Task: estimate the r2SCAN result for Ta₄Nb₄CoRu (space group Cmmm).
Answer: magnetic moment 0.1 Bohr magnetons per atom

Task: estimate the r2SCAN+rVV10 result for Sc₂ZrCo₃ (space group P4/mmm).
Answer: magnetic moment 0.2 Bohr magnetons per atom

Task: estimate the PBEsol result for WNi₃ (space group Pm3̄m).
Answer: magnetic moment 0.4 Bohr magnetons per atom

Task: estimate the MS-PBEl result for FeHfF₆ (space group R3̄m).
Answer: magnetic moment 0.5 Bohr magnetons per atom

Q: What does LDA give for MoCo₄Al₃ (space group P4/mmm)?
A: The magnetic moment is 0.3 Bohr magnetons per atom.

Task: estimate the optPBE-vdW result for CoAu₂In₂ (space group P3m1).
Answer: magnetic moment 0.2 Bohr magnetons per atom

Task: estimate the vdW-DF-C09 result for MnFe2ZnN (space group P4/mmm) (-1% biaxial strain in the (110) plane).
Answer: magnetic moment 1.1 Bohr magnetons per atom

Q: What does v2-sregTM give for CoPdAgIn (space group Pmmm) ([001]–[010] shear strain: +3%)?
A: The magnetic moment is 0.4 Bohr magnetons per atom.

Task: estimate the PBEsol+SOC result for Mn₅Pt (space group Cmmm) (remark: doubtful).
Answer: magnetic moment 0.4 Bohr magnetons per atom

Task: estimate the PBEsol result for ScCo2Sn (space group Fm-3m).
Answer: magnetic moment 0.3 Bohr magnetons per atom
Measurements on it find a saturation moment per atom of 0.255 μB (at 4.2 or 5 K).

Task: estimate the TM result for Pd₂Fe₇ (space group P3̄1m).
Answer: magnetic moment 2.2 Bohr magnetons per atom

Q: What does LDA give for FeRhCoSi (space group F4̄3m)?
A: The magnetic moment is 1.1 Bohr magnetons per atom.

Q: What does optPBE-vdW give for EuOH (space group R3̄m) ((0001) in-plane biaxial strain of -4.5%)?
A: The magnetic moment is 2.0 Bohr magnetons per atom.

Q: What does TASK give for Ba₂CrSbO₆ (space group Fm3̄m) ((111) plane strained biaxially by +1.5%, remaining dimensions unchanged)?
A: The magnetic moment is 0.3 Bohr magnetons per atom.

Q: What does PBEsol give for Nb₂Mn (space group I4/mcm)?
A: The magnetic moment is 0.1 Bohr magnetons per atom.

Q: What does AM05 give for Co₄GeSi (space group P4/mmm)?
A: The magnetic moment is 0.2 Bohr magnetons per atom.

Q: What does WC give for BaNi₃Ag₂ (space group P6/mmm) (at the lattice parameters of BaPt₃Ag₂)?
A: The magnetic moment is 0.1 Bohr magnetons per atom.

Q: What does WC give for Ba₂OsBiO₆ (space group R3̄) (under an applied pressure of 6 GPa) (remark: not the ground state)?
A: The magnetic moment is 0.3 Bohr magnetons per atom.

Task: estimate the PBEsol+U result for EuAgSeF (space group P4/nmm) (+3% strain along [110], no Poisson relaxation).
Answer: magnetic moment 1.8 Bohr magnetons per atom

Q: What does PBEsol+D3(BJ) give for Ba₂CuAuO₄ (space group P4/mmm) ((100) in-plane biaxial strain of -3%)?
A: The magnetic moment is 0.0 Bohr magnetons per atom.

Q: What does r2SCAN give for L10 CoPt (space group P4/mmm) (-1% [001] uniaxial strain)?
A: The magnetic moment is 1.2 Bohr magnetons per atom.
As measured, unstrained CoPt (P4/mmm) has a net moment of 1.2 μB/atom.

Q: What does LAK give for gupeiite (Fe₃Si)?
A: The magnetic moment is 1.9 Bohr magnetons per atom.
Experiment gives it a saturation moment per atom of 1.2 μB (DO3, extrapolated to 0 K).

Q: What does PBEsol give for GdNiO₃ (space group R3̄c)?
A: The magnetic moment is 1.5 Bohr magnetons per atom.
In experiments on GdNiO3 (Pnma), the saturation moment per atom is 1.5 μB (powder, in a saturating field, 2 K, magnetization to 14 T).

Q: What does PBEsol give for MoIr₂CuAl₄ (space group P4mm)?
A: The magnetic moment is 0.1 Bohr magnetons per atom.